r2SCAN run on tetragonal Ti4MnRu3 (P4/mmm, tetragonal), (2 1 4)-oriented surface finished: specific surface energy = 2.76 J/m^2
r2SCAN run on monoclinic Sc5ZrN6 (C2/m, monoclinic) finished: shear modulus = 173 GPa, Young's modulus = 412 GPa
the study of a defect in DD-RSH-CAM (with r²SCAN's lattice and size correction) run on monoclinic Ag2In2SiS6 (Cc, monoclinic), interstitial P finished: E_C − E_D (DD-RSH-CAM) = 1.54 eV, E_A − E_VBM of the defect (DD-RSH-CAM) = 1.77 eV, DD-RSH-CAM energy separation between the deepest defect level and the nearer of the VBM and CBM = 1.24 eV
r2SCAN run on orthorhombic La2Pd5Cu5 (Pmmm, orthorhombic), (0 1 0)-oriented surface finished: specific surface energy = 1.45 J/m^2
r²SCAN+rVV10 run on hexagonal GdInO3, (11-20)-oriented surface finished: semilocal EA = 3.55 eV, ionisation energy I at the semilocal level = 5.92 eV
HSE06 run on hexagonal Zn2Mo3O8 (P63mc, hexagonal) finished: computed lowest direct bandgap = 3.00 eV, ρ = 6.38 g/cm³ [lab value: smallest direct gap 1.9 eV (single crystal, photoelectrochemical photocurrent spectrum)]
HSEsol run on Ba3SrHfO6 (R-3c) finished: ΔE_f = -3.09 eV/atom
HSE06, as a correction to r²SCAN run on scheelite-type CaMoO4 (I41/a), (001) surface finished: E_vac − E_C (HSE06) = 3.49 eV, HSE06 ionization potential of the most stable surface = 8.55 eV